{"formula": "L12 AuCu₃", "case": "at 16 GPa", "experiment": "AuCu3 (Pm-3m) at ambient pressure: volume = 13.08 Å³/atom (diffraction)", "xc": "MACE-MPA-0 (machine-learned potential)", "volume [Å³/atom]": 12}